DFT (PBE) gives trigonal IrMo [P-3m1] a N(E) within ~0.2 eV of E_F of 0.826 states/eV per atom and an average electron speed at the Fermi level of 4.685 10⁵ m/s.
DFT (PBE) predicts that trigonal CaSb2Zn2 [P-3m1] (-1.5% biaxial strain in the (0001) plane, other dimensions held) has a N(E) within ~0.2 eV of E_F of 0.029 states/eV per atom.
DFT (PBEsol) gives ZnSe [Fm-3m] a N(E) within ~0.2 eV of E_F of 0.291 states/eV per atom, an average electron speed at the Fermi level of 5.081 10⁵ m/s, a G_VRH of 38.27 GPa, a Hill Young's modulus E_H of 99.66 GPa, a total energy per atom referenced to the wurtzite (B4) structure of 252.4 meV/atom and a ν_H of 0.302. Experiment gives ZnSe (F-43m) a shear modulus of 29.1 GPa and a Young's modulus of 75.4 GPa (polycrystal, ultrasonic pulse-echo overlap). Experiment gives ZnSe (sphalerite, F-43m) a Poisson's ratio of 0.28 (CVD material).
rSCAN predicts that trigonal Al2Ga2La [P-3m1] has a N(E) within ~0.2 eV of E_F of 0.446 states/eV per atom.
LAK predicts that tetragonal Au2Si2Sr [I4/mmm] has a N(E) within ~0.2 eV of E_F of 0.292 states/eV per atom.
DFT (r2SCAN) predicts that hexagonal AuLuSn [P6_3mc] has a N(E) within ~0.2 eV of E_F of 0.115 states/eV per atom, a polarization-averaged intraband plasma energy of 1.868 eV, an intraband plasma frequency ω_p (E ∥ ab) of 2.123 eV, a ħω_p,c of 1.205 eV, a ρ × λ (directional average) of 85.76 10⁻¹⁶ Ω m² and a basal-plane resistivity scaling figure of merit (ρ_0λ) of 69.42 10⁻¹⁶ Ω m².
DFT (LDA) gives tetragonal PSn [I4mm] a N(E) within ~0.2 eV of E_F of 0.235 states/eV per atom and an average electron speed at the Fermi level of 14.08 10⁵ m/s.
DFT (PBEsol) predicts that hcp Os has a N(E) within ~0.2 eV of E_F of 0.588 states/eV per atom, an average electron speed at the Fermi level of 8.007 10⁵ m/s, a G_VRH of 283.5 GPa, a Hill Young's modulus E_H of 698.8 GPa, a C11 of 797.5 GPa and a C12 of 244.2 GPa. When Os (P63/mmc) is measured, the shear modulus is 275.2 GPa (single crystal, Hill average of measured single-crystal constants), the Young's modulus is 620 GPa (hexagonal, 298 K), the C11 is 749.5 GPa (single crystal, 300 K) and the C12 is 229.9 GPa (single crystal, 300 K).
r2SCAN+SOC gives Ti2HfCN2 [I4mm] a N(E) within ~0.2 eV of E_F of 0.303 states/eV per atom, a polarization-averaged intraband plasma energy of 5.851 eV, an intraband plasma frequency ω_p (E ∥ ab) of 6.628 eV, a ħω_p,c of 3.854 eV, a ρ × λ (directional average) of 9.825 10⁻¹⁶ Ω m² and a basal-plane resistivity scaling figure of merit (ρ_0λ) of 7.945 10⁻¹⁶ Ω m².
LDA (VWN) gives Ga2CS [P63/mmc] (on the lattice of Ti2CS) a N(E) within ~0.2 eV of E_F of 0.229 states/eV per atom.
DFT (PBEsol) predicts that LaAl [Cmcm] has a N(E) within ~0.2 eV of E_F of 1.125 states/eV per atom, an average electron speed at the Fermi level of 2.228 10⁵ m/s, a polarization-averaged intraband plasma energy of 2.603 eV and a ρ × λ (directional average) of 23.54 10⁻¹⁶ Ω m².
DFT (PBEsol) predicts that B2 AuLu [Pm-3m] has a N(E) within ~0.2 eV of E_F of 0.481 states/eV per atom, an average electron speed at the Fermi level of 7.166 10⁵ m/s, a G_VRH of 40.37 GPa, a Hill Young's modulus E_H of 107.8 GPa, a C11 of 149.9 GPa and a C12 of 88.14 GPa.
DFT (PBE) gives tetragonal AlGeNa [P4/nmm] a N(E) within ~0.2 eV of E_F of 0.148 states/eV per atom.
SCAN predicts that Heusler MgNi2Sn has a N(E) within ~0.2 eV of E_F of 0.487 states/eV per atom and an average electron speed at the Fermi level of 6.558 10⁵ m/s.
DFT (PBEsol) predicts that cubic AgMo3 [Pm-3m] (on the lattice of AgAl3) has a N(E) within ~0.2 eV of E_F of 0.656 states/eV per atom and an average electron speed at the Fermi level of 5.881 10⁵ m/s.
DFT (PBE) predicts that AlB2-type B2Sc has a N(E) within ~0.2 eV of E_F of 0.309 states/eV per atom and an average electron speed at the Fermi level of 5.969 10⁵ m/s.
vdW-DF-C09 predicts that A15 Zr3Au [Pm-3n] has a N(E) within ~0.2 eV of E_F of 1.101 states/eV per atom.
AM05 predicts that rhombohedral COTi2 [R-3m] (on the lattice of Ti2CN) has a N(E) within ~0.2 eV of E_F of 0.401 states/eV per atom and an average electron speed at the Fermi level of 5.071 10⁵ m/s.
DFT (PBE) predicts that Pt [Fm-3m] (-1.5% biaxial strain in the (001) plane) has a N(E) within ~0.2 eV of E_F of 1.849 states/eV per atom, an average electron speed at the Fermi level of 4.079 10⁵ m/s, a polarization-averaged intraband plasma energy of 8.639 eV, an intraband plasma frequency ω_p (E ∥ ab) of 8.667 eV, a ħω_p,c of 8.582 eV and a ρ × λ (directional average) of 3.576 10⁻¹⁶ Ω m². Experiment gives unstrained Pt (Fm-3m) a plasma energy of 6.6 eV (300 K, infrared Drude fit), a plasma energy of 5.1 eV and a plasma energy of 5.15 eV (Drude fit by eye to infrared optical constants).
DFT (PBEsol) gives cubic AgAlCu [F-43m] a N(E) within ~0.2 eV of E_F of 0.387 states/eV per atom, an average electron speed at the Fermi level of 11.41 10⁵ m/s, a G_VRH of 8.88 GPa, a Hill Young's modulus E_H of 25.88 GPa, a C11 of 115.4 GPa and a C12 of 92.58 GPa.
DFT (PBEsol) predicts that trigonal AgPt2Ru [P3m1] has a N(E) within ~0.2 eV of E_F of 1.137 states/eV per atom, an average electron speed at the Fermi level of 3.245 10⁵ m/s, a polarization-averaged intraband plasma energy of 5.352 eV, an intraband plasma frequency ω_p (E ∥ ab) of 5.874 eV, a ħω_p,c of 4.114 eV and a ρ × λ (directional average) of 7.487 10⁻¹⁶ Ω m².
DFT (r2SCAN) predicts that trigonal AgAl3Cu [P3m1] has a N(E) within ~0.2 eV of E_F of 0.240 states/eV per atom.
DFT (PBE) predicts that α-Hf (+6.75% shear strain between [1-100] and [11-20]) has a N(E) within ~0.2 eV of E_F of 0.896 states/eV per atom, a polarization-averaged intraband plasma energy of 4.150 eV, a ρ × λ (directional average) of 13.16 10⁻¹⁶ Ω m², an energy relative to the unstrained structure of 18.39 meV/atom and a shearing stress (τ) of 3.679 GPa.
DFT (PBEsol) gives rock-salt NZr [Fm-3m] (-2% biaxial strain in the (001) plane) a N(E) within ~0.2 eV of E_F of 0.315 states/eV per atom, an average electron speed at the Fermi level of 10.47 10⁵ m/s, a polarization-averaged intraband plasma energy of 9.164 eV, an intraband plasma frequency ω_p (E ∥ ab) of 9.262 eV, a ħω_p,c of 8.963 eV and a ρ × λ (directional average) of 6.417 10⁻¹⁶ Ω m². In the lab, NZr (Fm-3m) shows a plasma energy of 8.07 eV (at room temperature, by spectroscopic ellipsometry, on an epitaxial film), a plasma energy of 8.08 eV (film, Drude-Lorentz fit to a published dielectric function) and a plasma energy of 8.07 eV (film, 295 K, Drude-Lorentz fit to published optical spectra).